Simulation summary

Task: estimate the DFT-HSE06 result for Gd2O3 in P6_3mc.
Answer: computed minimum direct energy gap 5.32 eV
When Gd2O3 (C2/m) is measured, the optical gap is 5.1 eV (roughly, at an unstated temperature, by electron energy-loss spectroscopy, on a thinned polycrystal).